First-principles data

crystal & space group & case & expt. & functional & remark & result \\
\hline
Rb2CdI2Cl2 & I4/mmm & - & - & MS2 & - & formation energy per atom -1.50 eV/atom \\
ordered W0.5Mo0.5S2 & Pmmn & - & - & PET-OMat-S+D3(BJ) (machine-learned potential) & - & atomic volume 17.6 Å³ per atom \\
Hf3S3TeSe2 & P31m & - & - & PBE+D3(BJ) & - & density 7.090 g/cm³; mean nearest-neighbour distance 2.596 Å; a 6.385 Å; c-axis length 6.085 Å; Se–neighbour distance averaged over the 3 closest atoms 2.673 Å; Te–neighbour distance averaged over the 3 closest atoms 2.870 Å \\
(10-10) Ta2V3Si surface & P6_3/mmc & film 12.8 angstroms in thickness & - & PBE & - & work function 4.31 eV \\
PdAu2AgCu2Sn2 & Pm & - & - & PET-OMAD-S (machine-learned potential) & - & K0 112 GPa \\
TiCd & P4/nmm & - & - & PBE & doubtful & average band velocity magnitude at EF 3.728 10⁵ m/s \\
(100) K2S3 surface & Cmc2_1 & film 10.7 angstroms in thickness & - & revPBE & - & ionization potential 4.53 eV \\
hexagonal Ni3Sn & - & - & volume 12.89 Å³/atom (diffraction) & SevenNet-l3i5 (machine-learned potential) & - & atomic volume 12.9 Å³ per atom \\
Pb3Si2C & I-4m2 & - & - & r²SCAN & - & DOS near EF (about ±0.4 eV) 0.195 states/eV per atom \\
AlAs & - & - & smallest direct gap 2.95 eV (zincblende, 300 K) & HSE06@PBE & - & theoretical Eg (direct) 2.538 eV \\
alpha-ZrSi & Pnma & Nb substituting for Zr, under -0.75% of biaxial strain in the (010) plane, 25% Nb & - & PBEsol & - & DOS near EF (about ±0.4 eV) 0.399 states/eV per atom \\
NbS2Cl2 & C2/m & - & volume 21.75 Å³/atom (diffraction) & PET-MAD-S 1.6+D3(BJ) (machine-learned potential) & - & atomic volume 21.5 Å³ per atom \\
GeSb2Te4 & R3m & Se substituting for Te (next to 3 Sb), 1-in-16 replacement & - & rev-vdW-DF2 & - & a 4.265 Å; c-axis length 41.14 Å; mean distance between the dopant and its 3 nearest neighbours 2.839 Å; change in average atomic volume -0.950 % \\
CrAlB3 & Cm & C substituting for B (site 2 of 3), 1-in-18 replacement & - & PBEsol & - & substitution energy 1.36 eV \\
(100) SrCu2As2 surface & I4/mmm & film 4.1 angstroms in thickness & - & r²SCAN & - & DOS near EF (about ±0.2 eV) 0.435 states/eV per atom \\
Cd3Se2Te & P6_3mc & - & - & PET-MAD-S 1.6 (machine-learned potential) & - & formation energy per atom -0.69 eV/atom \\
Ta2ZrN3 & P-6m2 & Cl substituting for N (site 3 of 4), 16.7% Cl & - & SCAN & - & DOS near EF (about ±0.4 eV) 0.535 states/eV per atom \\
(11-20) FePd surface & P-6m2 & film 8.2 angstroms in thickness & - & MEAM (force field) & - & surface energy σ 2.04 J m-2 \\
Zr3S2Se4 & P-3m1 & N substituting for S, 1-in-8 replacement & - & r2SCAN+D3(BJ) & - & a 3.729 Å; c-axis length 18.02 Å; mean distance between the dopant and its 3 nearest neighbours 2.079 Å; change in average atomic volume -2.018 % \\
ordered KCl0.5Br0.5 & R-3m & - & - & rSCAN & - & theoretical bandgap 5.48 eV \\
TaW2ZrSeS7 & Pm & - & - & LDA & doubtful: it includes the strain energy of another functional's geometry & excess enthalpy over a mechanical mixture of Pmm2 TaW2ZrS8 and Pmm2 TaW2ZrSe8 2.437 meV per atom \\
MnPd & Pm-3m & neutral Pd vacancy, 32 atoms per supercell & - & LDA & - & total spin magnetic moment of the cell 0.000 μB; largest local magnetic moment (spin contribution) 3.570 μB \\
V2CoNiSi2 & R3m & neutral Si vacancy (next to 3 Co and 1 Ni), 24 atoms per supercell & - & PBEsol & doubtful & DOS near EF (about ±0.4 eV) 0.410 states/eV per atom \\
GeBi2Te4 & R-3m & - & band gap 0.2 eV & LDA & - & theoretical Eg (direct) 0.416 eV \\
MoRu & P-6m2 & Cr substituting for Mo, 1-in-18 replacement & - & PBEsol & - & DOS near EF (about ±0.4 eV) 0.959 states/eV per atom \\
Zr4Co4BiSb3 & P-43m & neutral Zr vacancy (site 1 of 2), 24 atoms per supercell & - & PBE & doubtful: the moment doesn't fit the electron count, so bands are partly filled on this k-mesh & total spin magnetic moment of the cell 2.368 μB; largest local magnetic moment (spin contribution) 0.624 μB \\
Ti2AlCu & P4/mmm & neutral N interstitial, 32-atom cell, from the pure elements & - & PBEsol & - & formation energy E_f -2.61 eV \\
ordered Zr0.5Ti0.5Si & Pmc2_1 & - & - & PBE & - & formation energy per atom -0.82 eV/atom \\
TaNbAsP & Imm2 & (010) surface, 10.2 Å film & - & LDA & - & work function 4.86 eV \\
ordered Li2Si0.5Ge0.5O3 & Cm & - & - & PW91 & - & atomic volume 10.7 Å³ per atom \\
(100) perovskite YScO3 surface & - & film 5.7 angstroms in thickness & - & PBE & - & surface energy σ 1.19 J m-2 \\
RuPt2 & Immm & - & - & PBE & - & a 2.770 Å; lattice parameter b 3.907 Å; c-axis length 8.288 Å \\